With PBEsol, we obtain for La₂SnN₂S₂ (P-6m2) (under 3 GPa pressure) a mean atomic volume of 19.4 A^3/atom.
With SevenNet-l3i5 (machine-learned potential), we obtain for ZnSc₂Se₂Te₂ (C2) (remark: without LO-TO splitting) an ω_max(Γ) of 247 cm⁻¹.
Calculations on HfTi2V2N5 (R3m) (-1.6% biaxial strain in the (0001) plane) with SevenNet-l3i5 (machine-learned potential) yield a mean atomic volume of 9.6 A^3/atom.
Calculations on MgNiO₂ (P3m1) with HSE06 yield a magnetization M of 0.50 μ_B/atom.
Calculations on Co (Fm-3m) with r2SCAN yield a density of electronic states g(E) within roughly 0.2 eV on either side of the Fermi level of 0.694 states/eV per atom, an avg. Fermi velocity vF of 5.334 10⁵ m/s, a spin polarization near EF of -65.55 % and a largest atomic spin magnetic moment of 1.952 Bohr magnetons. Experiment gives Co (cubic close-packed (fcc), nanocrystalline, Fm-3m) an ordered moment of 1.8 μB (film, 21.6 nm, for Co, 300 K, SQUID magnetometry).
With PBE+U, we obtain for pyrochlore Lu₂Mn₂O₇ a cell length a of 9.883 Å. Measurements on Lu2Mn2O7 (Fd-3m) find a = 9.815 Å (powder).
With PBE, we obtain for lithium tantalate (Pnma) a mean atomic volume of 10.7 A^3/atom. When LiTaO3 (R3c) is measured, the volume is 10.56 Å³/atom (diffraction).
With PBEsol, we obtain for Ir₃Ag₂Cu (P3m1) a computed bandgap energy of 0.00 eV.
With PBE, we obtain for BaFe₂Al₉ (P6/mmm) a magnetization M of 0.00 μ_B/atom.
Calculations on GaAl₂As₃ (P3m1) with PBE0@PBE yield a computed bandgap energy of 2.55 eV.
With PET-OMat-S (machine-learned potential), we obtain for trimolybdenum phosphide (I-42m) (under biaxial strain of -3.6% in the (001) plane) an E_strained − E_unstrained of 45.14 meV atom⁻¹ and an avg. in-plane stress (+ = tension) of -14.10 GPa.
Calculations on RuCoNiSi₆ (P3m1) (under biaxial strain of -0.75% in the (0001) plane) with PBE yield a density of electronic states g(E) within roughly 0.2 eV on either side of the Fermi level of 0.386 states/eV per atom, an E_strained − E_unstrained of 1.035 meV atom⁻¹ and an avg. in-plane stress (+ = tension) of -1.565 GPa.
With r2SCAN, we obtain for Mg₃CdZn₂Se₆ (P3m1) ([1-100]–[0001] shear strain: +3.38%) a computed minimum direct energy gap of 1.823 eV.
Calculations on indium oxide (P-3m1) with PBEsol yield a formation energy of -1.53 eV per atom. As measured, In2O3 (Ia-3) has a formation enthalpy of -930.9 kJ/mol (298 K).
With HSE06@PBE, we obtain for magnesium metagermanate (R32) (under 4 GPa pressure) a computed minimum direct energy gap of 4.698 eV. Experiment gives MgGeO3 (Pbca) at ambient pressure an optical gap of 5.68 eV (polycrystal, 295 K, diffuse reflectance).
Calculations on IrAl₂ (P4/mmm) (under uniaxial strain of +0.5% in the [110] direction) with MACE-MPA-0 (machine-learned potential) yield an E_strained − E_unstrained of 0.160 meV atom⁻¹ and a longitudinal stress in uniaxial tension (+) or compression (−) of 0.600 GPa.
With PBEsol, we obtain for Sn₂WSiO₈ (R3m) (under 0.5 GPa pressure) a directionally averaged hole effective mass (harmonic mean) of 3.080 mₑ.
Calculations on Ga₂TeSe (P-6m2) (under biaxial strain of -2% in the (0001) plane) with PBE+D3(BJ) yield a cell length a of 3.856 Å, a lattice constant c of 16.46 Å, a calculated density of 5.420 g/cm³, a ⟨dNN⟩ of 2.504 Å, a shortest Se–neighbor distance in the first coordination shell of 2.505 Å and a d_max from Se to its first coordination shell of 2.505 Å.
With PET-OMAD-S (machine-learned potential), we obtain for Ta₅NbN₆ (Pmm2) a mean atomic volume of 10.6 A^3/atom.
Calculations on Ti₃VO₈ (C222) with PET-OMat-S (machine-learned potential) yield a mean atomic volume of 11.7 A^3/atom.
Calculations on FeB-type titanium monoboride with PBEsol yield a mean atomic volume of 10.4 A^3/atom. In the lab, TiB (Pnma) shows a volume of 10.67 Å³/atom (diffraction).
With PBE+U, we obtain for Pb₂FeTa₆O₁₈ (Cm) a formation energy of -2.94 eV per atom.
With r2SCAN+D3(BJ), we obtain for Al₂Ga₆Te₃Se₃S₂ (Pm) a shortest Se–neighbor distance in the first coordination shell of 2.463 Å and a d_max from Se to its first coordination shell of 2.531 Å.
Calculations on CuAg₂TeS₃I (Cm) with PBEsol0 yield a computed minimum direct energy gap of 2.042 eV.